Calculated properties

According to LDA, trigonal Se [P3₂21] has a V/N of 23.1 A^3/atom. In the lab, it shows a volume of 26.10 Å³/atom (diffraction).